{"formula": "Ti2InB6", "sg": "R-3m", "xc": "PET-OMat-S (machine-learned potential)", "atomic volume [A^3/atom]": 9}
{"formula": "NiPtSi4", "sg": "P4/mmm", "xc": "DFT (r2SCAN)", "atomic volume [A^3/atom]": 15}
{"formula": "NbSe2Br2", "sg": "P-1", "xc": "r2SCAN+D3(BJ)-ATM", "atomic volume [A^3/atom]": 26, "measured": "volume = 26.08 Å³/atom (293 K, diffraction)"}
{"formula": "Co2Ga2Ge", "sg": "P-3m1", "xc": "AM05", "atomic volume [A^3/atom]": 13}
{"formula": "CuCOBr", "sg": "Pmn21", "xc": "rVV10", "atomic volume [A^3/atom]": 20}
{"formula": "Ti2MoRuN2", "sg": "Imm2", "xc": "DFT (r2SCAN)", "atomic volume [A^3/atom]": 12}
{"formula": "ZnBeSe2", "sg": "I-42d", "xc": "SG4", "atomic volume [A^3/atom]": 19}
{"formula": "Ti6BP2", "sg": "P-62m", "xc": "DFT (LDA)", "atomic volume [A^3/atom]": 13}
{"formula": "Ti3Te", "sg": "Pm-3n", "xc": "DFT (LDA)", "atomic volume [A^3/atom]": 16}
{"formula": "bismuth oxyselenide", "sg": "I4/mmm", "xc": "DFT (r2SCAN)", "atomic volume [A^3/atom]": 19, "measured": "volume = 18.49 Å³/atom (diffraction)"}
{"formula": "RbK2I3", "sg": "P-3m1", "xc": "vdW-DF2", "atomic volume [A^3/atom]": 48}
{"formula": "nitrogen", "sg": "P4_2/mnm", "case": "at a pressure of 3 GPa", "xc": "rVV10", "remark": "doubtful: two programs disagree under rVV10", "atomic volume [A^3/atom]": 15}
{"formula": "AlPd2Cu", "sg": "Fm-3m", "xc": "DFT (PBEsol)", "atomic volume [A^3/atom]": 13}
{"formula": "CaGeSe2", "sg": "Pm", "xc": "SCAN+rVV10", "atomic volume [A^3/atom]": 25}
{"formula": "cubic zirconium(IV) nitride", "xc": "DFT (PBEsol)", "atomic volume [A^3/atom]": 11, "measured": "volume = 10.94 Å³/atom (diffraction)"}
{"formula": "VWTaRu", "sg": "F-43m", "xc": "DFT (PBEsol)", "atomic volume [A^3/atom]": 15}